DFT results

compound & space group & system & theory & remark & highest-frequency Γ mode without LO–TO splitting [cm⁻¹] & lab value \\
\hline
K2S & Fm-3m & - & GGA-PBEsol & without LO-TO splitting & 168 & - \\
α-MgH2 & P42/mnm & - & GGA-PBEsol & without LO-TO splitting & 1485 & - \\
AlBNSb & No. 160 & - & GGA-PBEsol & without LO-TO splitting & 813 & - \\
fluorite-type PtAl2 & Fm-3m & at 3 GPa & r²SCAN & without LO-TO splitting & 309 & - \\
LaMo$_{2}$B$_{2}$ & No. 139 & - & GGA-PBEsol & without LO-TO splitting & 486 & - \\
ε-titanium(II) hydride & No. 139 & - & PET-OMAD-S (machine-learned potential) & without LO-TO splitting & 1348 & - \\
O3-sodium cobalt oxide & - & - & GGA-PBEsol & without LO-TO splitting & 577 & highest zone-centre phonon 586.4 cm⁻¹ (alpha, three-layer hexagonal cell, powder, 300 K, Raman) \\
zinc-blende gallium monoarsenide & - & ε_[110] = -1.2%, uniaxial & GGA-PBEsol & without LO-TO splitting & 267 & unstrained GaAs (F-43m): highest zone-centre phonon 269.1 cm⁻¹ (polycrystal, 295 K, micro-Raman) \\
TaMo$_{3}$N$_{4}$ & No. 187 & - & GGA-PBEsol & without LO-TO splitting & 634 & - \\
L10 PtZn & - & - & GGA-PBEsol & without LO-TO splitting & 206 & - \\
titanium(IV) oxide-B & - & - & GGA-PBEsol & without LO-TO splitting & 838 & TiO2 (C2/m): highest zone-centre phonon 857 cm⁻¹ (nanostructure, Raman spectroscopy) \\
AlB2-type TaB2 & P6/mmm & - & GGA-PBEsol & without LO-TO splitting & 823 & - \\